DFT results

* Cd5HgSe5Te (space group Cm), neutral V_Se (site 3 of 5), simulation box of 36 atoms: HSE06 calculated largest eigenvalue gap in the neighborhood of the Fermi level 1.468 eV, calculated E_LUMO − E_HOMO 1.468 eV
* Mg2InSbN4 (space group Pmn21), As_Sb, site fraction 1/4: DSH calculated largest eigenvalue gap in the neighborhood of the Fermi level 2.894 eV, calculated E_LUMO − E_HOMO 2.894 eV
* CsLi2Sb (space group Pmmn), neutral V_Sb, simulation box of 32 atoms: DD-RSH-CAM calculated largest eigenvalue gap in the neighborhood of the Fermi level 0.615 eV, net μ_spin per cell 1 μB, max. atomic spin moment ms 0.012 μB
* ZnIn2SiO6 (space group R-3): HSE06 calculated largest eigenvalue gap in the neighborhood of the Fermi level 3.438 eV, calculated E_LUMO − E_HOMO 3.438 eV
* K2MoO3S (space group C2/m), neutral S vacancy, 28-atom cell: HISS calculated largest eigenvalue gap in the neighborhood of the Fermi level 2.674 eV, calculated E_LUMO − E_HOMO 2.674 eV
* beta-bismuth(I) iodide (space group C2/m), Cl_I (site 2 of 2), site fraction 1/12: optB88-vdW calculated largest eigenvalue gap in the neighborhood of the Fermi level 0.772 eV, calculated E_LUMO − E_HOMO 0.772 eV [lab value: BiI (C2/m): band gap = 0.14 eV (ARPES on cleaved)]
* ordered Mg0.25Cd0.75Te (space group Amm2): GW (G0W0@r²SCAN) calculated largest eigenvalue gap in the neighborhood of the Fermi level 1.777 eV, calculated E_LUMO − E_HOMO 1.777 eV
* ScInAl2N4 (space group R-3m), O_N (site 1 of 5), 12.5% O doping: TASK calculated largest eigenvalue gap in the neighborhood of the Fermi level 0.399 eV, calculated E_LUMO − E_HOMO 0.000 eV
* HPN2 (space group P212121), neutral V_N (2-fold site), simulation box of 32 atoms: HSE06 calculated largest eigenvalue gap in the neighborhood of the Fermi level 1.958 eV, calculated E_LUMO − E_HOMO 1.601 eV, net μ_spin per cell 1 μB, max. atomic spin moment ms 0.131 μB
* Pb3Cd4S5Se2 (space group P1), Al_Pb (site 3 of 3), site fraction 1/6: HSE06 calculated largest eigenvalue gap in the neighborhood of the Fermi level 1.179 eV, calculated E_LUMO − E_HOMO 0.000 eV
* Ga3NP2 (space group I-4m2), neutral V_P, simulation box of 30 atoms: HSE06 calculated largest eigenvalue gap in the neighborhood of the Fermi level 0.876 eV, calculated E_LUMO − E_HOMO 0.000 eV
* GaAl3B4N8 (space group Cm): PBEsol calculated largest eigenvalue gap in the neighborhood of the Fermi level 3.843 eV, calculated E_LUMO − E_HOMO 3.843 eV
* ordered Ga0.25Al0.75N (space group P-4m2), Hg_Al (site 2 of 2), site fraction 1/24: DD-r²SCANH calculated largest eigenvalue gap in the neighborhood of the Fermi level 3.362 eV, calculated E_LUMO − E_HOMO 1.126 eV, net μ_spin per cell 1 μB, max. atomic spin moment ms 0.176 μB [lab value: Ga0.25Al0.75N (alloy, wurtzite, P63mc): band gap = 5.25 eV (film, 300 K, deep-UV photoluminescence)]
* PdSe6Cl2 (space group P21/c), Te_Cl, 25% Te doping: HSE06+D3(BJ) calculated largest eigenvalue gap in the neighborhood of the Fermi level 0.331 eV, calculated E_LUMO − E_HOMO 0.000 eV
* MgCd2Hg2Te5 (space group Cm), Au_Cd (site 2 of 2), site fraction 1/6: HSE06 calculated largest eigenvalue gap in the neighborhood of the Fermi level 0.912 eV, calculated E_LUMO − E_HOMO 0.000 eV
* In5Al3P3As5 (space group Pm), Sb_As (site 5 of 5), site fraction 1/10: HISS calculated largest eigenvalue gap in the neighborhood of the Fermi level 1.862 eV, calculated E_LUMO − E_HOMO 1.862 eV
* CaMn2SnO6 (space group R3), Ga_Sn, site fraction 1/4: HSE06 (remark: doubtful) calculated largest eigenvalue gap in the neighborhood of the Fermi level 0.710 eV
* Li2H4O2BrI (space group Pmm2), N_O (site 1 of 2), site fraction 1/8: HSE06 calculated largest eigenvalue gap in the neighborhood of the Fermi level 3.095 eV, calculated E_LUMO − E_HOMO 1.921 eV, net μ_spin per cell 1 μB, max. atomic spin moment ms 0.615 μB
* SrSnS2 (space group Cm), Ba substituting for Sr, 25% Ba: HSE06 calculated largest eigenvalue gap in the neighborhood of the Fermi level 1.058 eV, calculated E_LUMO − E_HOMO 1.058 eV
* YCd2BiO6 (space group R3): DD-r²SCANH (remark: doubtful) calculated largest eigenvalue gap in the neighborhood of the Fermi level 3.300 eV
* BaAgAuS2 (space group C2/m), Cu_Au, site fraction 1/6: DD-RSH-CAM calculated largest eigenvalue gap in the neighborhood of the Fermi level 2.124 eV, calculated E_LUMO − E_HOMO 2.124 eV
* cubic trizirconium tetranitride, F_N, site fraction 1/16: r²SCAN+rVV10 calculated largest eigenvalue gap in the neighborhood of the Fermi level 1.202 eV, calculated E_LUMO − E_HOMO 0.000 eV [lab value: undoped Zr3N4 (cubic Th3P4 type, I-43d): band gap = 1.6 eV (direct; spectroscopy combined with theory, soft X-ray spectroscopy)]
* pseudobrookite-type magnesium dititanate, S_O (next to 1 Mg and 3 Ti), site fraction 1/30: r2SCAN calculated largest eigenvalue gap in the neighborhood of the Fermi level 2.436 eV, calculated E_LUMO − E_HOMO 2.436 eV [lab value: undoped MgTi2O5 (Cmcm): band gap = 3.6 eV (298 K)]
* diarsenic triselenide (space group C2/m): HSE06 calculated largest eigenvalue gap in the neighborhood of the Fermi level 1.088 eV, calculated E_LUMO − E_HOMO 1.088 eV [lab value: As2Se3 (amorphous): optical gap = 1.75 eV (approximate)]